Benchmark for K2Fe2O(BO3)2 (P321)

### Volume
| source | value | notes |
|---|---|---|
| r2SCAN+U | 14.66 Å³/atom | calculated |
| r2SCAN+U+rVV10 | 14.36 Å³/atom | calculated |
| r2SCAN | 14.58 Å³/atom | calculated |
| experiment | 14.46 Å³/atom | 93 K, diffraction |